When unstrained GaSe (P63/mmc) is measured, the band gap is 2.0 eV. When 2H beta-gallium selenide (+1.5% uniaxial strain along [1-100]) is calculated with CAM-B3LYP, the calculated band gap is 4.19 eV.
We ran DFT (r2SCAN) on HfAgCu [#107] and found that its average volume per atom is 16.6 Å³ per atom.
We ran PET-OMat-S (machine-learned potential) on NbVAg$_8$ [#65] (remark: without LO-TO splitting) and found that its top zone-centre optical mode is 190 cm^-1.
When SrGa$_2$Bi [#123] (on the lattice of SrSn2Bi) is calculated with DFT-PBEsol (remark: without LO-TO splitting), the top zone-centre optical mode is 127 cm^-1.
When CoCu$_5$Al$_6$ [#12] is calculated with MACE-MPA-0 (machine-learned potential) (remark: doubtful: it relaxed to a cell whose proportions differ from the given one's by over 8%), the shear modulus (VRH average) is 36.41 GPa, the E$_{VRH}$ is 99.89 GPa, the ω$_{max}$(Γ) of the simulation cell is 332.2 cm^-1, the polycrystalline Poisson's ratio ν (Hill average) is 0.372, the longitudinal sound velocity v$_l$ (polycrystalline) is 5.568 km/s and the polycrystalline shear wave velocity is 2.516 km/s.
When ScCo3B [Pm-3m] is calculated with DFT (r2SCAN), the average volume per atom is 11.2 Å³ per atom.
When ScZr$_4$ [#87] is calculated with PET-OMAD-S (machine-learned potential), the formation enthalpy is 0.01 eV per atom.
We ran DFT (r2SCAN) on Hg7S2Se3Te2 [R3m] (remark: without LO-TO splitting) and found that its top zone-centre optical mode is 253 cm^-1.